Calculated properties

In5Al2PAs6 (Imm2) / DFT-LDA (remark: doubtful: it includes the strain energy of another functional's geometry) / ΔEf -0.27 eV atom⁻¹
HfCd (P4/nmm) / DFT (PBE) / ΔEf -0.08 eV atom⁻¹
SnHfO2S (P4/mmm) / DFT (PBE) (remark: doubtful: it includes the strain energy of another functional's geometry) / ΔEf -1.97 eV atom⁻¹
Co2FeCd (Fm-3m) / r2SCAN meta-GGA (remark: doubtful: it includes the strain energy of another functional's geometry) / ΔEf 0.23 eV atom⁻¹
NaCuH2O2 (C2) / WC (remark: doubtful: it includes the strain energy of another functional's geometry) / ΔEf -0.87 eV atom⁻¹
ScAuGe (P6_3mc) / DFT (PBE) / ΔEf -0.73 eV atom⁻¹
PbZnTe2 (I4/mcm) / SCAN (remark: doubtful: it includes the strain energy of another functional's geometry) / ΔEf 0.16 eV atom⁻¹
HfZrSi2O8 (I-4m2) / r2SCAN meta-GGA / ΔEf -3.44 eV atom⁻¹
CdHg2Zn3S6 (Cm) / PBE+D3 / ΔEf -0.60 eV atom⁻¹
AlTaO4 (I41/amd) / DFT (PBEsol) / ΔEf -2.90 eV atom⁻¹
Hf2SiGeO8 (P2/m) / DFT (PBEsol) / ΔEf -2.85 eV atom⁻¹
BN (F-43m) / SevenNet-l3i5 (machine-learned potential) / ΔEf -1.24 eV atom⁻¹ [observed: formation enthalpy = -266.9 kJ/mol (powder, 298.15 K, fluorine bomb calorimetry)]